First-principles data

Measurements on bulk MgWO4 (P2/c) find a band gap of 4.95 eV (77 K, excitation threshold of thermally stimulated luminescence). the (001) wolframite-type MgWO4 surface (slab thickness = 9.9 Å) was studied in LDA, where its calculated band gap equals 3.12 eV.
A sheet of W2S3Se in Cm (2 layers) was studied in HSE06@PBE, where its calculated band gap equals 1.74 eV.
Within r²SCAN, a (100) film of CaMgPt2Al (about 10 Å thick, with In for the outermost Al) is found to have a calculated band gap of 0.00 eV.
Te2Se in P6_3mc was studied in LDA (VWN), where its calculated band gap equals 0.40 eV.
Within HSE03, the (10-10) Ca3PdIn3Sn2 surface in P-62m (slab thickness = 13.1 Å) is found to have a calculated band gap of 0.00 eV.
the (100) CsTl2NbTe4 surface in I-42m (slab thickness = 12.3 Å) was studied in r²SCAN, where its calculated band gap equals 1.32 eV.
Na3Tl2Br5 in C2/m was studied in r²SCAN, where its calculated band gap equals 3.84 eV.
Cs2PtH4 in P4_2/mnm was studied in HSE12s, where its calculated band gap equals 4.36 eV.
Within HSE06, the (101) NbAu4 surface in I4/m (slab thickness = 10.5 Å) is found to have a calculated band gap of 0.00 eV.
Within r2SCAN+rVV10, the (110) CrRu5Al4 surface in P4/mmm (slab thickness = 6.3 Å) (remark: doubtful) is found to have a calculated band gap of 0.00 eV.
the (110) Li2CaBr4 surface in C2/m (slab thickness = 16.2 Å) was studied in HISS, where its calculated band gap equals 6.16 eV.
CaFeSn3 in I4mm was studied in PBEsol+DMFT, where its calculated band gap equals 0.00 eV.